Task: estimate the HSEsol result for Ru2TiCN2 (space group Cm, No. 8) (remark: doubtful: it relaxed to a cell whose proportions differ from the given one's by over 8%).
Answer: cell volume per atom 10 A^3/atom

Task: estimate the r2SCAN result for DyIrSi3 (space group I4mm) (+1% uniaxial strain along [100]) (remark: doubtful: the cells may be in different spin or electronic states, so their differences needn't come from the stated change).
Answer: cell volume per atom 17 A^3/atom

Task: estimate the r2SCAN result for Cu4Ni2PtRh (space group Fmm2, No. 42).
Answer: cell volume per atom 12 A^3/atom

Task: estimate the r²SCAN+D3(BJ) result for Sr3Sc2O5S (space group P4/mmm).
Answer: cell volume per atom 16 A^3/atom

Q: What does PBEsol give for Gd2O3 (space group R-3c, No. 167)?
A: The cell volume per atom is 15 A^3/atom.
In experiments on Gd2O3 (Ia-3), the volume is 15.70 Å³/atom (diffraction).

Task: estimate the optPBE-vdW result for Ga3AlAs2Sb2 (space group P3m1) (-2% biaxial strain in the (11-20) plane).
Answer: cell volume per atom 26 A^3/atom

Q: What does PBEsol give for FeCo4Ni (space group P3m1)?
A: The cell volume per atom is 10 A^3/atom.

Task: estimate the LDA result for tetragonal WBaO4 (+3% biaxial strain parallel to (001)).
Answer: cell volume per atom 16 A^3/atom

Task: estimate the mBEEF result for Cu5Si (space group P-62m, No. 189) (ε_[11-20] = -1%, uniaxial).
Answer: cell volume per atom 11 A^3/atom

Q: What does vdW-DF3-opt1 give for SnCa2O4 (space group Pbam, No. 55) (P = 6 GPa)?
A: The cell volume per atom is 12 A^3/atom.
Experimentally, SnCa2O4 (Pbam) at ambient pressure has a volume of 13.02 Å³/atom (diffraction).

Q: What does revTPSS give for ordered Sn0.5Ge0.5 (space group P3m1, No. 156) (+0.75% biaxial strain parallel to (11-20))?
A: The cell volume per atom is 29 A^3/atom.

Q: What does OFR2 give for LaYGaAl (space group F-43m)?
A: The cell volume per atom is 24 A^3/atom.

Task: estimate the PBEsol result for TiMnCoSn (space group F-43m) (-1.5% biaxial strain in the (001) plane).
Answer: cell volume per atom 13 A^3/atom

Q: What does rev-vdW-DF2 give for Ba4Cl3FAt4 (space group I-42m, No. 121)?
A: The cell volume per atom is 36 A^3/atom.

Task: estimate the HISS result for ordered Cd0.25Hg0.75S0.25Te0.75 (space group Amm2, No. 38) (-0.8% biaxial strain parallel to (001)).
Answer: cell volume per atom 32 A^3/atom

Task: estimate the PET-MAD-S 1.6 (machine-learned potential) result for antifluorite K2Te (ε_[001] = +3%, uniaxial).
Answer: cell volume per atom 46 A^3/atom
As measured, unstrained K2Te (Fm-3m) has a volume of 45.15 Å³/atom (diffraction).

Q: What does LDA give for ordered Mg0.5Zn0.5O (space group C2/m, No. 12)?
A: The cell volume per atom is 9 A^3/atom.

Task: estimate the PET-OMAD-S (machine-learned potential) result for Sc2Te3 (space group C2/c, No. 15) (P = 4 GPa).
Answer: cell volume per atom 26 A^3/atom
Measurements on Sc2Te3 (Fddd) at ambient pressure find a volume of 29.41 Å³/atom (298 K, diffraction).

Q: What does r²SCAN+D4 give for CsLiTeCl6 (space group P312)?
A: The cell volume per atom is 33 A^3/atom.

Q: What does r2SCAN give for SrS2 (space group C2/c, No. 15)?
A: The cell volume per atom is 26 A^3/atom.

Task: estimate the GFN1-xTB (tight binding) result for CdBe3Te4 (space group P-43m, No. 215).
Answer: cell volume per atom 24 A^3/atom

Q: What does Stillinger-Weber (force field) give for ordered Cd0.25Zn0.75Se0.25Te0.75 (space group R3m, No. 160)?
A: The cell volume per atom is 28 A^3/atom.

Task: estimate the LDA result for Ir3Mo (space group Pm-3m, No. 221).
Answer: cell volume per atom 14 A^3/atom
Experimentally, Ir3Mo (P63/mmc) has a volume of 14.29 Å³/atom (diffraction).

Task: estimate the PBEsol result for CdHgSe2 (space group P3m1).
Answer: cell volume per atom 29 A^3/atom